Calculated properties

Q: What does r²SCAN give for Nb4Mn3Fe [Pmmm] (+0.8% biaxial strain in the (010) plane)?
A: The density of states within about 0.2 eV of the Fermi level is 0.529 states/eV per atom, the spin polarisation near the Fermi level is 43.52 % and the largest spin moment on one atom is 1.674 μB.

Q: What does r²SCAN give for AlIn2N3 [P3m1] (+1% uniaxial strain parallel to [0001])?
A: The hole mass (harmonic mean over directions) is 0.339 m_e.

Task: estimate the r²SCAN result for F5Na [I4_1/amd] (pressure: 5 GPa).
Answer: onset of strong absorption (10 per μm) 1.260 eV, reflectance at 589 nm 69.60 %, refractive index at 589 nm 1.069, extinction coefficient at 589 nm 3.128, refractive index at 193 nm 0.700 and extinction coefficient at 193 nm 0.097

Task: estimate the LAK result for K2AcBiTe4 [P2/m] (remark: doubtful).
Answer: hole mass (harmonic mean over directions) 0.636 m_e

Q: What does GGA-PBEsol give for NiRh7Pd2 [C2]?
A: The magnetic moment is 0.05 μB/atom.

Task: estimate the GGA-PBEsol result for CrN5Ti3V [R3m] (under biaxial strain of -1% in the (0001) plane).
Answer: density of states within about 0.2 eV of the Fermi level 0.485 states/eV per atom, spin polarisation near the Fermi level 5.52 %, largest spin moment on one atom 1.894 μB, energy relative to the unstrained cell 3.237 meV/atom and mean in-plane stress, positive in tension -5.836 GPa

Q: What does GGA-PBEsol give for ordered PbMgS0.5Se1.5 [P4mm] (pressure: 6 GPa)?
A: The electron effective mass is 0.24 m_e.

Task: estimate the r²SCAN result for ordered SnS0.4Se0.2Te0.4 [C2/m].
Answer: density 5.877 g/cm³, mean distance to the nearest neighbour 2.953 Å, lattice constant a 14.26 Å, lattice constant b 4.294 Å, lattice constant c 10.49 Å and β of the conventional cell 119.2 °

Q: What does HSE give for chalcopyrite AgGaS2 ([100] axis strained by +3%, remaining dimensions unchanged)?
A: The calculated smallest direct gap is 2.201 eV, the energy relative to the unstrained cell is 4.839 meV/atom and the uniaxial stress, positive in tension is 2.499 GPa.
In experiments on unstrained AgGaS2 (I-42d), the band gap is 2.7 eV (77 K, photoluminescence excitation).

Task: estimate the HSE result for Cs2F6NaRh [Fm-3m].
Answer: lattice constant a 8.801 Å, density 4.928 g/cm³ and mean distance to the nearest neighbour 2.260 Å

Task: estimate the revTPSS result for Mg2Y3 [P4/mmm].
Answer: density of states within about 0.2 eV of the Fermi level 1.331 states/eV per atom

Q: What does r²SCAN give for Cr3Sn [Pm-3n] (fixed Cr3Al cell)?
A: The bulk modulus is 374 GPa.

Q: What does PET-OMat-S (machine-learned potential) give for SSc2Zn [Cmcm]?
A: The bulk modulus is 85 GPa.

Q: What does HSE give for CePbZn [P6_3/mmc]?
A: The calculated band gap is 0.00 eV.

Task: estimate the r²SCAN result for O6Pb2SnTi [Pmm2].
Answer: electron effective mass 0.65 m_e

Task: estimate the r²SCAN result for ordered ZnSn0.5Ge0.5N2 [Pmn2_1] (under biaxial strain of +1.5% in the (010) plane).
Answer: hole mass (harmonic mean over directions) 0.356 m_e, energy relative to the unstrained cell 5.432 meV/atom and mean in-plane stress, positive in tension 4.801 GPa

Task: estimate the WC result for Sc5IrIn4 [P4/mmm] (+1% biaxial strain in the (001) plane).
Answer: density of states within about 0.2 eV of the Fermi level 0.802 states/eV per atom

Task: estimate the SG4 result for CuH6IrLi2 [P-3m1].
Answer: hole mass (harmonic mean over directions) 0.702 m_e, shear modulus (Hill average) 16.90 GPa, Young's modulus (Hill average) 44.48 GPa, elastic constant C11 70.91 GPa and elastic constant C12 13.63 GPa

Task: estimate the rMS-RPBEl result for CaLaMg [I4mm].
Answer: formation energy -0.01 eV/atom

Q: What does GLLB-SC give for BeCdHgSe3 [P3m1] (+1% biaxial strain in the (0001) plane)?
A: The electron effective mass is 0.09 m_e.

Task: estimate the DFT-LDA result for D03 AlCu3 (+1% uniaxial strain parallel to [111]).
Answer: volume 11.7 Å³/atom

Task: estimate the HSE result for B2 CdO.
Answer: volume 12.1 Å³/atom
In experiments on CdO (Fm-3m), the volume is 12.94 Å³/atom (diffraction).

Q: What does SevenNet-l3i5+D3(BJ) (machine-learned potential) give for Li2Bi2O2SSe [P4mm]?
A: The elastic constant C44 is 25.31 GPa, the Poisson's ratio (Hill average) is 0.319, the longitudinal speed of sound in a polycrystal is 3.993 km/s, the transverse speed of sound in a polycrystal is 2.059 km/s and the elastic Debye temperature is 268.1 K.

Q: What does DD-RSH-CAM give for ordered Sr0.5Ca0.5Mg2Al2N4 [P1]?
A: The calculated smallest direct gap is 4.035 eV.

Q: What does HSE12 give for Rb2KCu3Bi2 [R-3m] (on the lattice of Rb2KCu3Sb2)?
A: The onset of strong absorption (10 per μm) is 2.376 eV, the reflectance at 589 nm is 30.92 %, the refractive index at 589 nm is 3.505, the extinction coefficient at 589 nm is 0.026, the refractive index at 193 nm is 1.097 and the extinction coefficient at 193 nm is 1.612.

Q: What does rev-vdW-DF2 give for Nb2S3Se7Sn3 [P3m1]?
A: The density of states within about 0.4 eV of the Fermi level is 0.351 states/eV per atom.

Q: What does GGA-PBEsol give for CoW5 [Cmmm] (-0.75% uniaxial strain parallel to [100])?
A: The magnetic moment is 0.26 μB/atom.

Q: What does GGA-PBEsol give for CoPt3GeSi3 [Pm]?
A: The volume is 14.3 Å³/atom.

Q: What does GGA-PBEsol give for RhCo3Ni2Ga6 [I4/mmm] (-3% biaxial strain in the (110) plane)?
A: The volume is 12.0 Å³/atom.

Q: What does HSE06+D3(BJ) give for NbSe4Sn2Te2 [P3m1] (remark: doubtful: it includes the strain energy of another functional's geometry)?
A: The formation energy is -0.23 eV/atom.

Q: What does HSE give for Cd2PbSe2Te [P3m1] (fixed Cd2HgSe2Te cell)?
A: The electron effective mass is 0.34 m_e.

Q: What does r²SCAN give for ordered In0.5Ga0.5Bi [R3m]?
A: The density is 7.082 g/cm³, the mean distance to the nearest neighbour is 2.811 Å, the lattice constant a is 4.639 Å, the lattice constant c is 90.96 Å and the mean distance from the Bi site to its 4 nearest neighbours is 2.843 Å.